Calculations on ZnHfN2 in I4_1/amd with DFT (LDA) yield a hole conductivity effective mass (directional harmonic mean) of 0.554 m0. With r2SCAN+D3(BJ), we obtain for C8H18N2Te4 in C2/m (-1.5% biaxial strain in the (100) plane) a calculated band gap Eg of 0.9 eV. Calculations on Zr6SiSb2 in P-62m with BEEF-vdW yield a mean atomic volume of 22 A^3/atom. Calculations on Y2Ru3Au in R-3m with DFT-r2SCAN yield an electronic DOS in a window of about ±0.2 eV centered on the Fermi energy of 1.049 states/eV per atom. With DFT-PBEsol, we obtain for Co3Ge in Pm-3m a mean atomic volume of 11 A^3/atom. Calculations on ZnAl2O4 spinel in Fd-3m (+4.5% shear strain between [001] and [110]) with DFT-r2SCAN yield a hole conductivity effective mass (directional harmonic mean) of 0.921 m0, an elastic strain energy of 8.958 meV per atom and a shear stress of 6.744 GPa. Calculations on Sc4ZrN5 in I4/m with PET-OMAD-S (machine-learned potential) yield a B0 of 202 GPa. With r2SCAN+rVV10, we obtain for ordered SnS0.75Se0.25 in Amm2 (at 1.5 GPa) a calculated minimum direct energy gap of 0.695 eV. In the lab, SnS0.75Se0.25 (alloy, orthorhombic, Pnma) shows a smallest direct gap of 1.2 eV (film, UV-Vis transmission).